- orthorhombic PtIrO4 [Cmmm]: DFT-PBE cell length a 6.435 Å, cell length b 6.467 Å, unit-cell edge length c 3.206 Å, theoretical density 11.23 g/cm³, mean nearest-neighbour distance 1.990 Å, average distance d_avg from Ir to the 6 nearest atoms 2.000 Å
- orthorhombic Al3Ni3Zr2Hf [Amm2]: PET-OMat-S (machine-learned potential) average volume per atom 15.9 Å^3/atom
- hexagonal AlSrGe [P-6m2]: DFT-r2SCAN cell length a 4.297 Å, unit-cell edge length c 4.779 Å; vs experiment: a = 4.294, c = 4.72 Å (single crystal, 160 K, single-crystal X-ray diffraction)
- L11 PtCu [R-3m]: PET-OMat-S (machine-learned potential) average volume per atom 13.9 Å^3/atom
- orthorhombic AgCa(001) surface [Cmcm], 7.0 Å film: WC DOS near EF (about ±0.2 eV) 0.556 states/eV per atom
- trigonal ordered Mg0.5Hg0.5Se0.5Te0.5(11-20) surface [P3m1], 6.7 Å film: HSEsol electron affinity (EA) 3.95 eV
- Cd2SeTe [Pmn21], (100) surface, 4.4 Å film: DFT-PBEsol IP 5.72 eV
- NbMoAlC [P-6m2]: DFT-r2SCAN DOS near EF (about ±0.4 eV) 0.435 states/eV per atom
- rhombohedral ZnBe3S2Te2(11-20) surface [R3m], 3.8 Å film: vdW-DF-cx electron affinity (EA) 2.81 eV
- CaCO, thin (100)-oriented layer, about 9 Å thick, with B for the outermost C: DFT-PBE DOS near EF (about ±0.2 eV) 0.474 states/eV per atom
- rock-salt ScN(001) surface, 15.8 Å film: DFT-r2SCAN IP 3.69 eV
- trigonal Al2GaSb3 [P3m1], neutral Sb monovacancy (V_Sb) (next to 3 Al and 1 Ga), 24-atom cell, from the pure elements: DFT (LDA) (remark: doubtful: it includes the strain energy of another functional's geometry) E_f 3.55 eV
- bcc Nb(111) surface, 17.9 Å film: EAM (force field) surface energy 2.47 J/m2; vs experiment: Nb (Im-3m): mean surface energy 2.1 J/m² (high temperature, near melting point)
- CsLi2AuS2 [C2/m]: rev-vdW-DF2 (remark: doubtful: it includes the strain energy of another functional's geometry) excess enthalpy over a mechanical mixture of P-3m1 CsLi3S2 and P-3m1 CsAu3S2 -75.36 meV per atom
- CuPt-type In0.5Al0.5P, S substituting for P (S_P) (next to 3 Al and 1 In), 1 in 14: DFT-r2SCAN (remark: doubtful: it includes the strain energy of another functional's geometry) substitutional energy 0.60 eV
- monoclinic MoLiN2 [Cm], under +2% of biaxial strain in the (10-10) plane (on the ordered crystal's own axes): DFT-PBE (remark: doubtful) DOS near EF (about ±0.4 eV) 0.524 states/eV per atom